Simulation summary

crystal & space group & system & method & result & observed \\
\hline
Cu$_3$Pt$_3$Co & Imm2 & (001) plane strained biaxially by +1.5% & EAM (force field) & volume 13 Å³/atom & - \\
Mg$_3$SSe$_2$ & I$\bar{4}$m2 & - & PET-OMat-S (machine-learned potential) & c$_{44}$ 23.35 GPa; ν$_H$ 0.345; polycrystalline longitudinal sound velocity 4.963 km s⁻¹; transverse elastic wave velocity in the polycrystal 2.414 km s⁻¹; Θ$_D$ (elastic) 273.9 K & - \\
L11 CuNi & - & under uniaxial strain of -1.6% in the [1$\bar{1}$00] direction & PET-MAD-S 1.6 (machine-learned potential) & strain energy per atom 1.945 meV/atom; uniaxial stress (tension positive) -3.589 GPa & - \\
MoWSe$_2$Te$_2$ & P$\bar{6}$m2 & - & PBE+D3(BJ) & volume 22 Å³/atom & - \\
Ga$_2$Te$_5$ & I4/m & - & DFT (PBEsol) & calculated band gap 0.7 eV & Ga2Te5 (I4/m): smallest direct gap 1.36 eV (film, optical absorption corrected for scattering) \\
AlMn$_2$Nb & Fm$\bar{3}$m & in the unit cell of NbRu$_2$Al & DFT (PBE) & average nearest-neighbor distance 2.678 Å; mean distance d$_{avg}$ of the 8 nearest atoms from the Mn site 2.678 Å & - \\
CoNi3Si8 & Cmmm & +1% biaxial strain in the (001) plane & DFT (PBE) & a-axis lattice constant 7.739 Å; unit-cell parameter b 10.91 Å; c lattice constant 3.794 Å; D$_{calc}$ 4.767 g cm⁻³; average nearest-neighbor distance 2.336 Å; minimum first-shell coordination distance d$_{min}$ of Co 2.324 Å & - \\
Pt$_2$Co$_2$SiGe & P3m1 & - & PET-OMat-S (machine-learned potential) & E$_{form}$ -0.3 eV atom⁻¹ & - \\